crystal & space group & system & functional & V/N [Å³/atom] & experiment \\
\hline
orthorhombic AgAsF₄ & Pmn2₁ & - & DFT (PBEsol) & 12.8 & - \\
cubic K₃AsS₄ (potassium tetrathioarsenate) & I-43m & - & HSE06 hybrid DFT & 28.9 & - \\
CuAl2-type dimolybdenum boride & - & +1% biaxial strain parallel to (001) & PET-OMat-S (machine-learned potential) & 12.3 & unstrained Mo2B (I4/mcm): volume = 12.15 Å³/atom (diffraction) \\
monoclinic C₃NbTiW₂ & Cm & - & mBEEF & 11.4 & - \\
monoclinic H₈Ni₃O₁₂P₂ & P2₁/c & - & r2SCAN meta-GGA & 8.2 & - \\
rhombohedral FeIrMoPb & R3m & - & DFT (PBEsol) & 15.8 & - \\
orthorhombic CMo₂N₃Zr₂ & Imm2 & +1% [010] uniaxial strain & DFT (PBEsol) & 11.2 & - \\
tetragonal ordered Hf₀.₂Ti₀.₈N & I4/mmm & - & GFN1-xTB (tight binding) & 9.4 & - \\